Computed values

Task: estimate the DFT-r2SCAN result for AgHg₂BSe₄ [I4̄].
Answer: r2SCAN high-frequency relative permittivity 12.79

Q: What does DFT-r2SCAN give for ZnIn₂SnO₆ [R3]?
A: The r2SCAN high-frequency relative permittivity is 4.37.

Task: estimate the DFT-r2SCAN result for Cu2InAlSe3S [P1].
Answer: r2SCAN high-frequency relative permittivity 8.06

Task: estimate the DFT-r2SCAN result for HgBeSe2 [I-42d].
Answer: r2SCAN high-frequency relative permittivity 7.87

Q: What does DFT-r2SCAN give for CaSc2O4 [Fd-3m]?
A: The r2SCAN high-frequency relative permittivity is 3.78.

Task: estimate the DFT-r2SCAN result for Ba4Tm6O13 [Iba2].
Answer: r2SCAN high-frequency relative permittivity 3.80

Task: estimate the DFT-r2SCAN result for YInSe₃ [R3m].
Answer: r2SCAN high-frequency relative permittivity 6.93

Q: What does DFT-r2SCAN give for Mg₂Ga₂Te₂S₃ [P3̄m1]?
A: The r2SCAN high-frequency relative permittivity is 6.49.

Task: estimate the DFT-r2SCAN result for thallium hexafluoroarsenate [R3̄].
Answer: r2SCAN high-frequency relative permittivity 2.45

Q: What does DFT-r2SCAN give for cubic boron arsenide [F4̄3m]?
A: The r2SCAN high-frequency relative permittivity is 9.30.

Task: estimate the DFT-r2SCAN result for X1-lanthanum oxyorthosilicate.
Answer: r2SCAN high-frequency relative permittivity 3.63

Q: What does DFT-r2SCAN give for YHfF₇ [P2₁]?
A: The r2SCAN high-frequency relative permittivity is 2.20.

Q: What does DFT-r2SCAN give for pyrochlore yttrium pyrogermanate [Fd3̄m]?
A: The r2SCAN high-frequency relative permittivity is 4.08.

Q: What does DFT-r2SCAN give for KGe₂N₃ [Cmc2₁]?
A: The r2SCAN high-frequency relative permittivity is 4.86.

Task: estimate the DFT-r2SCAN result for InGa2N3 [Cmc21].
Answer: r2SCAN high-frequency relative permittivity 6.13
Experiment gives InGa2N3 (alloy, P63mc) an electronic permittivity of 5.48 (film, NIR-UV spectroscopic ellipsometry).

Q: What does DFT-r2SCAN give for CdBe₄Te₅ [I4̄m2]?
A: The r2SCAN high-frequency relative permittivity is 7.10.